DFT results

Ti3PtO [Pm-3m]
functional: PBEsol
density of states within about 0.2 eV of the Fermi level: 0.977 states/eV per atom
spin polarisation near the Fermi level: 12.00 %
largest spin moment on one atom: 0.152 μB

W17O47 [P2/m]
functional: PBEsol
lattice constant a: 12.33 Å
lattice constant b: 3.789 Å
lattice constant c: 18.87 Å
density: 7.487 g/cm³
mean distance to the nearest neighbour: 1.877 Å
β of the conventional cell: 102.6 °
experiment: a = 18.84, b = 3.787, c = 12.33 Å (diffraction, on the paper's own axes)

Hg3Zn2S5 [R3m], +1% biaxial strain parallel to (11-20)
functional: HSE06
computed smallest direct gap: 0.944 eV
energy relative to the unstrained cell: 1.476 meV/atom
mean in-plane stress, positive in tension: 1.055 GPa

NiCu2In3 [P3m1]
functional: BLYP
remark: doubtful: it includes the strain energy of another functional's geometry
formation energy: 0.3 eV/atom

YCuO3 [R-3c], +1.6% (0001) biaxial strain, out-of-plane dimension fixed
functional: HSE12s
density of states within about 0.2 eV of the Fermi level: 0.173 states/eV per atom
energy relative to the unstrained cell: 7.962 meV/atom
mean in-plane stress, positive in tension: 7.303 GPa

Cs4CdZnSn2 [C2/m], lattice fixed to that of Rb4CdZnSn2
functional: PBEsol
bulk modulus: 19 GPa

C2CuN2Se2 [C2/m], at p = 2 GPa
functional: HSE06+D3(BJ)
remark: doubtful
magnetic moment: 0.1 μB/atom

CsH5P2O8 [P-1], +1.5% biaxial strain parallel to (100)
functional: HSE06
computed band gap: 7.6 eV

NbV4Co [F-43m]
functional: r2SCAN
remark: doubtful
bulk modulus: 178 GPa

NbVCl6 [Fm-3m]
functional: LDA+U
density of states within about 0.2 eV of the Fermi level: 0.459 states/eV per atom
spin polarisation near the Fermi level: -99.65 %
largest spin moment on one atom: 2.482 μB

wurtzite ZnSe [P63mc], -2.25% uniaxial strain along [1-100]
functional: HSE06
lattice constant a: 3.968 Å
lattice constant c: 6.629 Å
density: 5.220 g/cm³
mean distance to the nearest neighbour: 2.451 Å
shortest distance from Zn to its first shell of neighbours: 2.451 Å
longest distance from Zn to its first shell of neighbours: 2.470 Å
experiment: unstrained ZnSe (wurtzite, P63mc): a = 4.01, c = 6.54 Å, density = 5.26 g/cm³ (300 K)

Cd2HgSe2Te [P3m1]
functional: SCAN
computed band gap: 0.0 eV